Computed values

Within rVV10, V2Te (space group P4/nmm) is found to have a bulk modulus of 66 GPa.

F6SrTe (space group Fm-3m) was studied in PBEsol (remark: without LO-TO splitting), where its highest zone-center phonon frequency equals 559 cm⁻¹.

CaLiP (space group P63/mmc) was studied in MACE-MPA-0 (machine-learned potential), where its elastic constant C44 equals 34.46 GPa, its Poisson's ratio (Hill average) equals 0.194, its longitudinal speed of sound in a polycrystal equals 6.448 km/s, its transverse speed of sound in a polycrystal equals 3.975 km/s and its elastic Debye temperature equals 486.6 K.

AgAuY2 (space group Amm2) was studied in LDA (remark: doubtful: it includes the strain energy of another functional's geometry), where its formation energy equals -0.6 eV per atom.

Within r2SCAN, AgBa2Cu3O4 (space group C2/m) (uniaxial [010] strain of +2%, laterally clamped) is found to have a calculated band gap of 1.8 eV.

BaBiBrCa (space group R-3m) was studied in PBEsol, where its lowest optical phonon at the zone centre (negative if imaginary) equals 38.42 cm⁻¹, its mean electronic relative permittivity equals 6.348, its mean lattice thermal conductivity at 300 K equals 1.560 W/(m K), its lattice thermal conductivity across the c axis at 300 K equals 1.507 W/(m K), its lattice thermal conductivity along the c axis at 300 K equals 1.666 W/(m K) and its mean lattice thermal conductivity at 300 K with a single isotope of each element equals 1.565 W/(m K).

Within r2SCAN+rVV10, Co3Fe2Ga6Ru (space group C2/m) (remark: doubtful) is found to have a volume of 12 Å³ per atom.

AlS2Tl (space group I4/mcm) was studied in AM05, where its lowest optical phonon at the zone centre (negative if imaginary) equals -48.69 cm⁻¹.

Au2Ti (space group I4/mmm) (ε_biax = +2.4% in the (100) plane, all other strains zero) was studied in LDA, where its density of states within about 0.2 eV of the Fermi level equals 0.739 states/eV per atom, its mean Fermi velocity equals 1.985 10⁵ m/s, its spin polarisation near the Fermi level equals 27.02 % and its largest spin moment on one atom equals 0.318 μB.

Measurements on LiC (Immm) find a volume of 11.99 Å³/atom (diffraction). Within MS1, LiC (space group Immm) is found to have a volume of 11 Å³ per atom.

CuPd2 (space group I4/mmm) (using the PtPd2 cell parameters) was studied in r2SCAN, where its density of states within about 0.2 eV of the Fermi level equals 1.062 states/eV per atom and its mean Fermi velocity equals 3.374 10⁵ m/s.

CuLaTe2 (space group P-421m) was studied in HSE06, where its calculated band gap equals 1.7 eV.

YZn3Sb3 (space group P63/mmc) was studied in SevenNet-0 (machine-learned potential), where its shear modulus (Hill average) equals 12.97 GPa, its Young's modulus (Hill average) equals 35.64 GPa, its elastic constant C11 equals 73.53 GPa, its elastic constant C12 equals 48.41 GPa, its elastic constant C13 equals 35.02 GPa and its elastic constant C33 equals 53.43 GPa.

Within PBEsol, TaAlSi (space group Fdd2) is found to have a calculated band gap of 0.0 eV.

Within GAM, HgSTe3Zn3 (space group P3m1) (ε_biax = +2.4% in the (10-10) plane, all other strains zero) is found to have an energy relative to the unstrained cell of 7.329 meV/atom and a mean in-plane stress, positive in tension of 1.673 GPa.

Within PBEsol+D3(BJ), AuPSr2 (space group Fm-3m) is found to have a formation energy of -0.9 eV per atom.

Within PBEsol, Al2As6Ga2In3Sb (space group Cm) is found to have a bulk modulus of 60 GPa.

Within PBEsol, CaGeZn (space group P4/nmm) (remark: without LO-TO splitting) is found to have a highest zone-center phonon frequency of 208 cm⁻¹.

Nb2CrFe (space group Fm-3m) was studied in HSE06, where its calculated band gap equals 0.0 eV.

CaCl6Cs2Sr (space group Fm-3m) was studied in BEEF-vdW, where its mean electron effective mass equals 0.43 electron masses.

In experiments on MgO4Se (phase not stated), the formation enthalpy is -968.51 kJ/mol (298 K). MgO4Se (space group I-4) was studied in SevenNet-0 (machine-learned potential), where its formation energy equals -1.4 eV per atom.

Within r2SCAN, PtTa (space group P4/nmm) is found to have a bulk modulus of 249 GPa.

Within HSE06, HfNSc (space group P-6m2) is found to have a lowest optical phonon at the zone centre (negative if imaginary) of 52.34 cm⁻¹.

Within LDA, C5Si4Sn (space group P3m1) is found to have a hole mass (harmonic mean over directions) of 0.608 m_e.